Computed values

We ran DFT (r2SCAN) on YScAu₂O₆ in #10 and found that its cell volume per atom is 14 Å3/atom.

When Zr₃InB₄ in #47 is calculated with r²SCAN+SOC, the cell volume per atom is 13 Å3/atom.

We ran DFT (r2SCAN) on LuTiGe in P4/nmm and found that its cell volume per atom is 20 Å3/atom.

We ran WC on InAg2Sb in R-3m and found that its cell volume per atom is 22 Å3/atom.

We ran hybrid DFT (HSE06) on Cd2Pb2SSe2Te in Amm2 and found that its cell volume per atom is 35 Å3/atom.

When PtCu₂Al in #123 is calculated with DFT (r2SCAN), the cell volume per atom is 13 Å3/atom.

When Hf₂MoPd in #123 is calculated with rev-vdW-DF2, the cell volume per atom is 18 Å3/atom.

When Sr₂PbGeO₄ in #25 is calculated with DFT-PBEsol, the cell volume per atom is 20 Å3/atom.

We ran r²SCAN+SOC on La₄Ga₂Si₃Ge₃ in #5 and found that its cell volume per atom is 23 Å3/atom.

We ran DFT (r2SCAN) on SrAl₂Po₄ in #97 and found that its cell volume per atom is 37 Å3/atom.

When HgSnBiAs in #24 is calculated with hybrid DFT (HSE06), the cell volume per atom is 33 Å3/atom.

We ran BEEF-vdW on YScSeS in Pm and found that its cell volume per atom is 21 Å3/atom.

When C54-TiSi₂ is calculated with DFT-PBEsol, the cell volume per atom is 14 Å3/atom. Experimentally, TiSi2 (Fddd) has a volume of 14.14 Å³/atom (diffraction).

When GeSiC₂ in #160 is calculated with DFT-PBEsol, the cell volume per atom is 12 Å3/atom.

We ran DFT (r2SCAN) on Al2PSb in P-4m2 (-2% biaxial strain in the (110) plane) and found that its cell volume per atom is 24 Å3/atom.

When IrSi₂ in #225 is calculated with DFT-PBEsol, the cell volume per atom is 15 Å3/atom.